First-principles data

Compound	Space group	Case	Method	Remark	Result	lab value
LiFeN	P6_3mc, no. 186	-	MACE-MPA-0 (machine-learned potential)	doubtful: it relaxed to a cell whose proportions differ from the given one's by over 8%; without LO-TO splitting	top optical phonon 436 cm⁻¹	-
CdZn6Se3Te4	R3m, no. 160	biaxially strained by +2% in the (0001) plane	r2SCAN	-	calculated band gap 0.64 eV	-
NbMoN2	P-3m1	at 5 GPa	PET-OMAD-S (machine-learned potential)	-	volume 10.0 Å³ per atom	-
ReMoS2Te2	P3m1	+2% biaxial strain in the (0001) plane	r2SCAN	-	density of states within about 0.2 eV of the Fermi level 0.483 states/eV per atom	-
LiYV3O8	P3m1, no. 156	-	PBE+U	-	volume 11.5 Å³ per atom	-
MoSeTe	R3m, no. 160	biaxially strained by +2.4% in the (0001) plane	PBE+D3(BJ)	-	lattice constant a 3.469 Å; lattice constant c 19.28 Å; density 7.498 g/cm³; mean distance to the nearest neighbour 2.610 Å; shortest distance from Mo to its first shell of neighbours 2.555 Å; longest distance from Mo to its first shell of neighbours 2.719 Å	-
NiCu4Zn5	P4/mmm, no. 123	biaxially strained by +1.6% in the (001) plane	PBE	doubtful	energy relative to the unstrained cell 1.426 meV/atom	-
AsScSeTe2	R3m, no. 160	-	PET-OMAD-S+D3(BJ) (machine-learned potential)	-	elastic constant C44 56.94 GPa; Poisson's ratio (Hill average) 0.256	-
VGeSn	Fdd2, no. 43	-	AM05	-	volume 17.0 Å³ per atom	-
TiWN2	Pmm2	-	r2SCAN	-	lattice constant a 2.790 Å; lattice constant b 2.863 Å; lattice constant c 4.949 Å; density 10.91 g/cm³; mean distance to the nearest neighbour 2.149 Å	-
SiGe	Iba2	+1.2% biaxial strain in the (001) plane	PBEsol	-	lattice constant a 6.850 Å; lattice constant b 6.852 Å; lattice constant c 6.723 Å; density 4.240 g/cm³; mean distance to the nearest neighbour 2.397 Å; shortest distance from Si to its first shell of neighbours 2.392 Å	-
SnGe3Se4	Pm, no. 6	+2% axial strain along [100] at fixed cross-section	LDA	-	energy relative to the unstrained cell 1.262 meV/atom; uniaxial stress, positive in tension 0.854 GPa	-
RuCo2IrSi8	Pmmm, no. 47	-	MACE-MPA-0 (machine-learned potential)	-	energy of formation -0.43 eV per atom	-
TaNb3AsP3	Pmm2, no. 25	uniaxial strain ε = -0.75% along [100]	PBEsol	-	volume 15.9 Å³ per atom	-
Cu2InAlO4	C2/m, no. 12	-	MACE-MPA-0 (machine-learned potential)	-	energy of formation -1.68 eV per atom	-
GaSc3O6	R3	+0.5% biaxial strain in the (0001) plane	PBEsol	-	volume 11.2 Å³ per atom	-
Ti2AlSe4	Fd-3m, no. 227	P = 9 GPa	SCAN	doubtful	net moment 0.37 μB per atom	-
KHgSb	P63/mmc	-	LDA	-	volume 32.0 Å³ per atom	-
NbOSe	Cmmm, no. 65	-	r2SCAN	doubtful: it includes the strain energy of another functional's geometry	energy of formation -1.69 eV per atom	-
Pr3Co6Cd2	Im-3m, no. 229	-	PBE	-	volume 18.4 Å³ per atom	-
HfAl	P-6m2, no. 187	uniaxial strain ε = +2% along [1-100]	PBEsol	-	lattice constant a 3.062 Å; lattice constant c 4.802 Å; density 8.881 g/cm³; mean distance to the nearest neighbour 2.967 Å; shortest distance from Hf to its first shell of neighbours 2.967 Å; longest distance from Hf to its first shell of neighbours 3.062 Å	unstrained HfAl (Cmcm): density = 9.042 g/cm³ (X-ray)
ErNbInC	P6_3mc, no. 186	-	r2SCAN	-	energy of formation -0.66 eV per atom	-
anti-Ruddlesden-Popper Ca4Sb2O	I4/mmm, no. 139	biaxially strained by -3% in the (001) plane	PBE	-	volume 24.9 Å³ per atom	unstrained Ca4Sb2O (I4/mmm): volume = 25.53 Å³/atom (diffraction)
CuGaSn2O6	R3, no. 146	-	LDA	doubtful	density of states within about 0.2 eV of the Fermi level 0.185 states/eV per atom	-